Simulation summary

According to OFR2, CuAg (space group P4/mmm, no. 123) (-0.75% uniaxial strain along [110]) has a volume of 14 Å3/atom. At the hybrid DFT (HSE06) level, Ni4PdCo (space group C2/m, no. 12) shows a calculated band gap of 0.0 eV. According to DFT (r2SCAN), Al2RuNiLa (space group P4/nmm, no. 129) has a ρ of 6.382 g/cc, a ⟨dNN⟩ of 2.592 Å, a unit-cell parameter a of 4.409 Å, a lattice constant c of 9.441 Å and an average first-shell bond length around the Al site of 2.474 Å. At the DFT (r2SCAN) level, SnCu5Ge (space group P4/mmm, no. 123) shows a ρ of 8.404 g/cc, a ⟨dNN⟩ of 2.493 Å, a unit-cell parameter a of 4.037 Å, a lattice constant c of 6.172 Å and an average distance from the Ge site to its 8 nearest neighbors of 2.421 Å. According to DFT (PBEsol), AlNi3U2 (space group P63/mmc, no. 194) (+0.8% uniaxial strain along [11-20]) has a magnetic moment of 0.4 Bohr magnetons per atom. At the DFT (r2SCAN) level, Ru6Rh (space group R-3m, no. 166) shows a ρ of 12.40 g/cc, a ⟨dNN⟩ of 2.661 Å, a unit-cell parameter a of 2.676 Å, a lattice constant c of 45.95 Å and an average distance from the Rh site to its 12 nearest neighbors of 2.689 Å. According to WC, PbGa3Co4 (space group P4/mmm, no. 123) (remark: doubtful: it includes the strain energy of another functional's geometry) has a formation energy of 0.0 eV atom⁻¹. According to HSE03, CdAg2SiS3Te (space group Cm, no. 8) (+0.8% biaxial strain in the (001) plane) has a calculated lowest direct bandgap of 1.517 eV. According to MACE-MPA-0 (machine-learned potential), TaY3S7 (space group Cmcm, no. 63) has a volume of 23 Å3/atom. According to mBEEF, Y8Te3 (space group R-3m, no. 166) (at 8 GPa) has a DOS near EF (about ±0.4 eV) of 0.948 states/eV per atom. Measurements on unstrained SiO2 (P42/mnm) find an optical gap of 8.75 eV (single crystal, 290 K, optical absorption threshold). According to optB88-vdW, β-cristobalite silicon(IV) oxide (space group I-42d, no. 122) (-1.2% biaxial strain in the (100) plane) has a calculated lowest direct bandgap of 5.761 eV. According to HSE06+D3, thiocarbamide (space group P21/c, no. 14) has a calculated band gap of 5.6 eV. At the DFT (PBEsol) level, AgScO2 (space group P3m1, no. 156) (remark: doubtful) shows an orientationally averaged effective hole mass (harmonic average) of 4.145 m₀. At the PET-OMAD-S (machine-learned potential) level, Cu2B2S3Se (space group Pc, no. 7) shows a Hill-averaged shear modulus GH of 60.94 GPa, an E_Hill of 155.3 GPa, a maximum zone-centre vibrational frequency of the computational cell of 648.0 1/cm, an energy relative to the C2 ordering with 50% unlike pairs of 2.839 meV/atom, an isotropic Poisson ratio (VRH) of 0.274 and an isotropic aggregate VP of 6.477 km s⁻¹. According to WC, potassium astatide (space group P63/mmc, no. 194) (remark: doubtful: it includes the strain energy of another functional's geometry) has an E − E_rocksalt of 48.30 meV/atom. According to hybrid DFT (HSE06), TaIrO4 (space group P2/c, no. 13) (remark: doubtful: it includes the strain energy of another functional's geometry) has a formation energy of -1.9 eV atom⁻¹. According to MEAM (force field), Pd3Co (space group P63/mmc) (-0.75% biaxial strain in the (0001) plane) has a volume of 14 Å3/atom. At the DFT (PBEsol) level, MnFe4Ni3 (space group Pmm2) (remark: doubtful) shows a volume of 11 Å3/atom. According to DFT (PBEsol), Co5Fe3 (space group Cmmm) has an isotropic Poisson ratio (VRH) of 0.334, an isotropic aggregate VP of 6.184 km s⁻¹, a transverse acoustic velocity vT in polycrystalline form of 3.085 km s⁻¹ and an elastic-constant Debye temperature TD of 465.3 K. Measurements on unstrained Ni2CuSn (Fm-3m) find a = 5.932 Å (diffraction). According to DFT (r2SCAN), Ni2CuSn (space group Fm-3m) (-1% biaxial strain in the (111) plane) has a unit-cell parameter a of 5.892 Å, a ρ of 9.734 g/cc, a ⟨dNN⟩ of 2.539 Å, a minimum first-shell distance around Sn of 2.545 Å, a longest Sn bond length in the first coordination shell of 2.570 Å and a strain perpendicular to the (111) plane of 0.759 %. According to DFT (r2SCAN), Ni2Mn (space group Cm, no. 8) has an average distance from the Ni site to its 12 nearest neighbors of 2.524 Å. At the vdW-DF2 level, Al8Ru5CoPt2 (space group I4/mmm, no. 139) shows a DOS near EF (about ±0.4 eV) of 0.478 states/eV per atom. According to DFT (PBEsol), Ni4Rh (space group I4/mmm, no. 139) (+2% biaxial strain in the (001) plane) (remark: doubtful: differences from other cells or methods may come from unequal k-meshes, smearings or other settings) has a magnetocrystalline anisotropy energy (MAE, easy axis positive) of 0.018 meV/atom and a magneto-crystalline anisotropy energy (MAE) per volume (positive values favour an easy axis) of 0.257 MJ/m³. According to PBEsol+DMFT, AlMnSi (space group P4/nmm, no. 129) has a maximum PM-phase persistent d-shell moment of 1.444 Bohr magnetons and a largest instantaneous d-electron local moment of 2.274 Bohr magnetons. At the SCAN+rVV10 level, InSeF (space group C2/m, no. 12) shows a CBM effective mass of 0.24 m₀. According to DFT (PBEsol), Sb7AlN4P4 (space group P3m1, no. 156) (on the lattice of In7AlN4P4) has a DOS near EF (about ±0.4 eV) of 0.345 states/eV per atom. Measurements on unstrained TiO2 (brookite, Pbca) find a band gap of 3.2 eV (approximate). According to DFT (PBEsol), brookite (titanium(IV) oxide) (-0.75% biaxial strain in the (001) plane) has a calculated lowest direct bandgap of 2.307 eV. According to DFT (r2SCAN), AgS (space group C2/c) has a ρ of 5.834 g/cc, a unit-cell parameter a of 6.080 Å, a cell parameter along the b axis of 4.296 Å, a lattice constant c of 6.331 Å and a conventional unit cell angle β of 105.6 degrees. At the r2SCAN-L level, orthorhombic Al6Mn (+2.4% shear strain between [001] and [100]) shows a DOS near EF (about ±0.4 eV) of 0.339 states/eV per atom. According to PET-OMat-S (machine-learned potential), Ga2CoTi (space group Cmcm, no. 63) has a volume of 14 Å3/atom. At the PET-OMAD-S (machine-learned potential) level, Sr3Sb2O8 (space group R-3m, no. 166) (-2% biaxial strain in the (0001) plane) shows a volume of 15 Å3/atom. According to LDA (VWN), Pb3MnO8 (space group R-3m, no. 166) has a magnetic moment of 0.2 Bohr magnetons per atom.